Calculated properties

Task: estimate the HSE06 result for CaFeCoC2 (space group I-4m2).
Answer: calculated band gap 0.00 eV

Q: What does MS0 give for C6H4Br2O2Te (space group Pc, No. 7)?
A: The calculated band gap is 2.61 eV.

Q: What does rev-vdW-DF2 give for Mo3S4Se2 (space group Cm, No. 8) (under 6 GPa)?
A: The calculated band gap is 0.48 eV.

Q: What does HSE12s give for AuCuLi8 (space group I4_1/a, No. 88) ((001) biaxial strain, ε = +1%)?
A: The calculated band gap is 0.00 eV.

Task: estimate the HSE03 result for IrNi3Ti4 (space group R-3m, No. 166) ((0001) biaxial strain, ε = -1.6%).
Answer: calculated band gap 0.00 eV

Task: estimate the LDA result for BaCaO6Sn2 (space group P4/mmm, No. 123).
Answer: calculated band gap 1.17 eV

Task: estimate the evGW@r²SCAN result for antifluorite rubidium(I) oxide (space group Fm-3m, No. 225) (under 1.5 GPa).
Answer: calculated band gap 3.70 eV

Q: What does HSE06@PBE give for alpha-quartz silicon(IV) oxide?
A: The calculated band gap is 7.67 eV.
Experimentally, it has a band gap of 9.0 eV (quartz, approximate).

Task: estimate the vdW-DF2 result for C20H12N4S4 (space group C2/c, No. 15).
Answer: calculated band gap 1.16 eV

Q: What does HSE06 give for Bi3GaS3Te3 (space group Pm, No. 6)?
A: The calculated band gap is 1.08 eV.

Q: What does HSE06 give for Ba2CdB2O6 (space group R-3m)?
A: The calculated band gap is 4.99 eV.

Task: estimate the rev-vdW-DF2 result for Ge2Sb2Se5 (space group P-3m1, No. 164) (uniaxially strained by -0.5% along [1-100]).
Answer: calculated band gap 0.00 eV

Q: What does HSE06 give for Cd5Hg2Te7 (space group R3m)?
A: The calculated band gap is 0.88 eV.

Task: estimate the B3LYP result for barium metaniobate (space group Pmma, No. 51) ((001) biaxial strain, ε = +1.2%).
Answer: calculated band gap 3.55 eV
Measurements on unstrained BaNb2O6 (C2221) find a band gap of 3.77 eV (powder, diffuse reflectance).

Task: estimate the HSE06 result for LiMgPbPd (space group F-43m, No. 216).
Answer: calculated band gap 0.00 eV

Task: estimate the rev-vdW-DF2 result for In3Ga2As5 (space group C2) (+2.4% biaxial strain in the (100) plane).
Answer: calculated band gap 0.00 eV